First-principles data

At the PBE0 level, PbSbF5 in Cm, no. 8 shows an average volume per atom of 17.3 Å³ per atom.
According to HSEsol, K2PdAs2 in Cmcm, no. 63 has an average volume per atom of 27.6 Å³ per atom.
According to r2SCAN+rVV10, KLaTc2O6 in P4/mmm, no. 123 has an average volume per atom of 12.3 Å³ per atom.
According to r²SCAN, YOs2Ge2 in I4/mmm has an average volume per atom of 17.7 Å³ per atom.
According to r2SCAN+U, Li3MnF6 in C2/m, no. 12 has an average volume per atom of 9.8 Å³ per atom.
At the GGA-PBE level, rhombohedral Cr2Se3 shows an average volume per atom of 19.7 Å³ per atom. In experiments on Cr2Se3 (R-3), the volume is 19.49 Å³/atom (diffraction).
According to r²SCAN, Nb2O5 in Cmm2 has an average volume per atom of 14.0 Å³ per atom. When Nb2O5 (C2/c) is measured, the volume is 11.91 Å³/atom (diffraction).
At the r²SCAN level, KCuMnF6 in P2/m shows an average volume per atom of 13.9 Å³ per atom.
At the r²SCAN level, Sc3UN4 in I4/mmm, no. 139 shows an average volume per atom of 12.3 Å³ per atom.
According to r2SCAN+U, Li3Mn2In3O8 in P3m1, no. 156 has an average volume per atom of 11.5 Å³ per atom.
According to r2SCAN+U, SrLa3MgNiO8 in Cm, no. 8 has an average volume per atom of 13.2 Å³ per atom.
According to GGA-PBE, Mo6AlGe in Pm-3, no. 200 has an average volume per atom of 15.3 Å³ per atom.